crystal	symmetry	system	method	volume [Å³ per atom]	experiment
Cs2UO4	Cmmm, #65	+2% [100] uniaxial strain	PET-OMat-S (machine-learned potential)	27.7	-
Cu2ZnGeTe4	I-42m	-	PBEsol	26.7	-
Hf3TiP4	P-6m2	P-6m2 order with 0% unlike pairs	PBEsol	16.9	-
CrPd5Te	P4/mmm	-	r2SCAN	16.9	-
AgCdInSe3	Cc, #9	-	HSE06	28.6	-
ZrVGe	I4/mmm, #139	-	MACE-MPA-0 (machine-learned potential)	17.2	-
TaW3Mo4Ru4Pt4	Immm, #71	(001) biaxial strain, ε = -1.5%	PET-OMat-S (machine-learned potential)	15.0	-
antiperovskite Ca3SnO	Pm-3m	at 2 GPa	LDA	20.2	Ca3SnO (Pm-3m) at ambient pressure: volume 22.59 Å³/atom (diffraction)
Rh5Sn3	Cmmm	-	r2SCAN	16.0	-
Ti2CoAl5	P4/mmm, #123	under 1.5 GPa	PBEsol	14.4	-
TiMo5Ir2	P-4m2, #115	-	r2SCAN	15.4	-
Ta8Nb2CrMo	I4/mmm	-	r2SCAN	17.3	-
In4N3P	Cm	+2.4% biaxial strain in the (001) plane	PET-MAD-S 1.6 (machine-learned potential)	18.2	-
HgZnO2	I41/amd, #141	-	SevenNet-l3i5 (machine-learned potential)	12.7	-
Zr2AuGa3	R-3m, #166	(11-20) biaxial strain, ε = +1.2%	PET-MAD-S 1.6 (machine-learned potential)	17.6	-
BaSnCuSe3	P21/m, #11	(010) biaxial strain, ε = +1%	r2SCAN	27.5	-